## Sn(OH)Br in P42/nmc
r2SCAN+rVV10 results
theoretical lowest direct bandgap: 2.21 eV

## B$_2$Fe$_5$V$_{12}$ in Cmmm
DFT-PBEsol results
remark: the magnetic order is undecided
highest magnetic moment on any atom: 0.95 μ_B
magnetisation μ$_{0M}$: 0.11 T
magnitude of the spin polarization at the Fermi level: 32 %
energy gain of the FM state over the most stable alternative spin configuration: 0.0 meV per magnetic atom

## AlB$_4$Y(112) slab in P4/mmm
DFT-r2SCAN results
E$_{vac}$ − E$_F$: 4.1 eV

## H$_3$NaSSe in C2/m
DFT-HSE06 results
theoretical lowest direct bandgap: 4.07 eV

## Ba$_2$O$_8$S$_2$ in Pm
DFT-r2SCAN results
atomic volume: 16 Å^3/atom
measured: Ba2O8S2 (Pnma): volume = 14.46 Å³/atom (diffraction)

## AgFe2CrOF8 in Pnma
r2SCAN+U results
G-modulus: 40 GPa
E: 98 GPa

## mohite (Cu$_2$S$_3$Sn)
r2SCAN+rVV10 results
K$_0$: 78 GPa

## Mn$_3$Nb$_{12}$Ru in Pm-3m, double counting: fixed, bands: r2scan, kelvin: 600
r2SCAN+DMFT at 600 K with a fixed double counting results
proportion of states on the magnetic ions at the poorer edge of the DMFT band gap, defined as 0 if the gap is absent or set by a broad band: 0.00 %

## cubic Laves phase Cr$_2$Hf
r2SCAN+rVV10 results
atomic volume: 15 Å^3/atom

## Cd$_2$MgSe$_2$Te in I-4m2
r2SCAN+rVV10 results
G-modulus: 15 GPa
E: 40 GPa

## AlNV$_3$ in Cmcm
DFT-r2SCAN results
mass density: 5.38 g/cm3
energy above the convex hull of competing phases: 60 meV atom⁻¹
cohesive energy E$_c$: 5.21 eV per atom
total density of states (TDOS) at E$_F$: 0.60 per eV per atom

## CN$_4$Ti$_2$ in Immm
PET-MAD, harmonic, on a structure that the potential relaxed and DFT didn't results
lowest Γ-point optical phonon frequency from a machine-learned potential (negative if imaginary): 178 cm⁻¹
MLIP highest zone-center phonon frequency without the non-analytical correction: 2072 cm⁻¹
lowest phonon frequency at cell-doubling wavevectors from a machine-learning potential (negative if imaginary): 17 cm⁻¹
frequency of the most unstable phonon mode with a machine-learned interatomic potential (negative, or 0 if all modes are stable): 0 cm⁻¹
MLIP maximum phonon frequency: 2232 cm⁻¹
first moment of the normalised phonon DOS from a machine-learned potential: 520 cm⁻¹

## Al$_{24}$MnTi$_7$ in Pm-3m
DFT-r2SCAN results
mass density: 3.49 g/cm3
energy above the convex hull of competing phases: 39 meV atom⁻¹
cohesive energy E$_c$: 4.20 eV per atom
total density of states (TDOS) at E$_F$: 0.45 per eV per atom

## Fe$_2$O$_5$SiSr in Cc
r2SCAN+U results
theoretical energy gap: 1.4 eV

## cubic La2O3 in Ia-3
DFT-r2SCAN results
magnetic moment per atom: 0.0 μB per atom

## O$_7$TiY$_2$ in P-1
r2SCAN+rVV10 results
mass density: 4.09 g/cm3
energy above the convex hull of competing phases: 78 meV atom⁻¹
cohesive energy E$_c$: 6.32 eV per atom

## Mn$_2$Se$_4$Ti in Cmmm
DFT-r2SCAN results
energy of the lowest non-altermagnetic order relative to the lowest altermagnetic order: -2.7 meV per magnetic atom

## Mg6CrO7 in C2/m
DFT-r2SCAN results
theoretical energy gap: 2.4 eV

## Co$_2$Ni$_3$ in I4/mmm
DFT-r2SCAN results
formation energy: 0.0 eV per atom

## B$_2$N$_6$Si$_3$ in R-3c
DFT-r2SCAN results
atomic volume: 9 Å^3/atom

## CoMn$_2$Rh in Immm
DFT-r2SCAN results
highest magnetic moment on any atom: 3.68 μ_B
magnetisation μ$_{0M}$: 0.00 T
magnitude of the spin polarization at the Fermi level: 0.00 %
energy gain of the FM state over the most stable alternative spin configuration: -50 meV per magnetic atom

## L10 NiPd(110) slab
DFT-r2SCAN results
E$_{vac}$ − E$_F$: 4.8 eV

## AsBaPZn$_2$ in Pnma
DFT-r2SCAN results
atomic volume: 22 Å^3/atom

## Ca5Zr3Ge6SiTeO28 in P1
DFT-r2SCAN results
mass density: 5.28 g/cm3
energy above the convex hull of competing phases: 22 meV atom⁻¹
cohesive energy E$_c$: 5.74 eV per atom